crystal, space group, case, lab value, theory, remark, result
Ir7Nb5, No. 25, -, -, SevenNet-l3i5 (machine-learned potential), -, cell volume per atom 16.0 A^3/atom
hexagonal WC, No. 187, "ε_[1-100] = +1.2%, uniaxial", -, HSE06 hybrid DFT, -, density of states within about 0.2 eV of the Fermi energy 0.092 states/eV per atom; E_strain 3.150 meV per atom; longitudinal stress in uniaxial tension (+) or compression (−) 8.214 GPa
ScHI2, No. 160, applied [1-100]–[0001] shear of +4.5%, -, DFT-LDA, -, calculated band-gap energy 1.80 eV
MoC2, No. 191, constrained to the MoB2 lattice, -, r2SCAN meta-GGA, -, mean nearest-neighbour distance 1.966 angstrom; average nearest-neighbor distance at the 3-coordinate C site 1.744 angstrom
Ti5ZrS8, No. 65, "ε_[001] = +3%, uniaxial", -, MACE-MPA-0 (machine-learned potential), -, cell volume per atom 17.1 A^3/atom
Fe5CoZn2, Pbam, -, -, LAK, -, density of states within about 0.4 eV of the Fermi energy 0.517 states/eV per atom; spin polarization P close to the Fermi level -53.72 %; maximum spin magnetic moment on a single atom 2.817 μ_B
Fe5Co2Ni, I4/mmm, -2% biaxial strain in the (001) plane, -, BEEF-vdW, -, density of states within about 0.2 eV of the Fermi energy 0.840 states/eV per atom; spin polarization P close to the Fermi level -66.14 %; maximum spin magnetic moment on a single atom 2.697 μ_B
ZnRu4Ni2Hf, No. 38, under biaxial strain of -1.5% in the (001) plane, -, r2SCAN+rVV10, -, density of states within about 0.2 eV of the Fermi energy 0.865 states/eV per atom; E_strain 6.558 meV per atom; half-trace of the in-plane stress tensor (compression negative) -5.247 GPa
AgBC4PN3, No. 160, "under uniaxial strain of +2.4% in the [11-20] direction, other dimensions fixed", -, GGA-PBEsol, -, calculated min. direct gap 3.803 eV
Mg6STe5, No. 156, -, -, PET-MAD-S 1.6 (machine-learned potential), -, C44 8.12 GPa; Poisson's ratio νH in the Hill approximation 0.366; isotropic aggregate VP 3.804 km s⁻¹; vt (polycrystal) 1.746 km s⁻¹; θD from the mean sound velocity 185.1 K
HfMg2GeO6, No. 146, "ε_[0001] = +3.6%, uniaxial", -, HSE06 hybrid DFT, -, calculated band-gap energy 5.73 eV
Ba2CaTe3, P-3m1, -, -, RPA@r2SCAN, -, E_f -2.01 eV per atom
Sn3Rh5, No. 65, under biaxial strain of -2.4% in the (001) plane, -, r2SCAN meta-GGA, -, density of states within about 0.2 eV of the Fermi energy 0.574 states/eV per atom; half-trace of the in-plane stress tensor (compression negative) -7.542 GPa
In3Y9O2, No. 164, applied [11-20]–[1-100] shear of +1.8%, -, MACE-MPA-0 (machine-learned potential), -, E_strain 0.950 meV per atom; shearing stress 0.692 GPa
Ti2Al3Ru3, R-3m, -, -, GGA-PBEsol, without LO-TO splitting, highest Γ-point phonon frequency 376 cm⁻¹
ZnCuPdSr, No. 160, -, -, r2SCAN meta-GGA, -, C13 24.38 GPa; C33 83.99 GPa; C44 14.38 GPa; Poisson's ratio νH in the Hill approximation 0.310; isotropic aggregate VP 3.799 km s⁻¹; vt (polycrystal) 1.994 km s⁻¹
CuTiHf, No. 129, -, -, r2SCAN meta-GGA, -, cell volume per atom 16.8 A^3/atom
wurtzite-derived Zn2PN3, -, "ε_[100] = -1.2%, uniaxial", -, r2SCAN meta-GGA, -, cell volume per atom 10.4 A^3/atom
CdPrCsSe3, No. 63, under biaxial strain of -2% in the (001) plane, "unstrained CdPrCsSe3 (Cmcm): volume = 32.43 Å³/atom (153 K, diffraction)", MACE-MPA-0 (machine-learned potential), -, cell volume per atom 33.4 A^3/atom
PNbO4, No. 15, -, -, DFT-LDA, -, mh* (harmonic average over directions) 2.536 m₀
Mo4W4Nb3Ta3, No. 38, "Amm2 chemical order, 50% hetero-pairs", -, SOGGA, doubtful: it includes the strain energy of another functional's geometry, energy difference ΔE with respect to the Cmmm ordered configuration 0.801 meV per atom
Ni4Pd4Si3Ge, No. 107, -, -, GGA-PBEsol, -, lowest optical-branch frequency at the BZ center (negative for an imaginary mode) 91.76 cm⁻¹
ZnTeSe4, P2/c, -, -, GGA-PBEsol, -, E_f -0.06 eV per atom
Al3In2BN6, No. 146, -, -, PET-OMat-S (machine-learned potential), -, C44 53.75 GPa; Poisson's ratio νH in the Hill approximation 0.274; isotropic aggregate VP 7.333 km s⁻¹; vt (polycrystal) 4.090 km s⁻¹; θD from the mean sound velocity 594.0 K
BeHg2ZnTe4, R3m, -, -, MACE-MPA-0 (machine-learned potential), -, C44 15.14 GPa; Poisson's ratio νH in the Hill approximation 0.321; isotropic aggregate VP 3.132 km s⁻¹; vt (polycrystal) 1.608 km s⁻¹; θD from the mean sound velocity 170.1 K
PtNi3, No. 194, -, -, GGA-PBEsol, -, theoretical density 13.22 g/cm^3; mean nearest-neighbour distance 2.502 angstrom; unit-cell parameter a 5.095 angstrom; c 4.149 angstrom; average nearest-neighbor distance at the 12-coordinate Pt site 2.555 angstrom
PdGe2, Cmce, +3% uniaxial strain along [001], -, HSE06 hybrid DFT, -, cell volume per atom 17.5 A^3/atom
VPt5Ag2, I4/mmm, -, -, PET-OMat-S (machine-learned potential), -, cell volume per atom 15.8 A^3/atom
BiAlSr2O6, No. 87, -, -, WC, doubtful: it includes the strain energy of another functional's geometry, E_f -2.36 eV per atom
Sn2GeSe3, No. 12, C2/m atomic arrangement, -, DFT-LDA, -, calculated band-gap energy 0.00 eV
Cd5OTe4, I-4m2, -1.2% uniaxial strain along [001], -, GGA-PBEsol, -, electron effective mass 0.05 m₀
Ti2Sn2S3Te5, No. 156, -, -, optB88-vdW, -, E_f -0.47 eV per atom